Simulation summary

GGA-PBE predicts that TaC (Immm) has a D(E) averaged from about 0.4 eV below to about 0.4 eV above E$_{F}$ of 0.319 states/eV per atom, an unscreened plasma energy averaged over polarisation directions of 8.172 eV and a direction-averaged ρλ of 7.050 10⁻¹⁶ Ω m². As measured, TaC (Fm-3m) has a plasma energy of 7.9 eV (fit to optical phase data). GGA-PBE gives Al$_{3}$AsInN$_{3}$ (P3m1, trigonal) ((0001) biaxial strain ε$_{∥}$ = +3%, ordered-cell indexing) a D(E) averaged from about 0.4 eV below to about 0.4 eV above E$_{F}$ of 0.089 states/eV per atom. vdW-DF-cx predicts that Si2GeC (P-4m2) has a D(E) averaged from about 0.4 eV below to about 0.4 eV above E$_{F}$ of 0.186 states/eV per atom. GGA-PBE gives $\mathrm{As_{O}}$ (next to 1 Nb and 2 W) in MoNb$_{2}$O$_{8}$W (Pmmm, orthorhombic) (4.17% As-doped) a D(E) averaged from about 0.4 eV below to about 0.4 eV above E$_{F}$ of 0.466 states/eV per atom.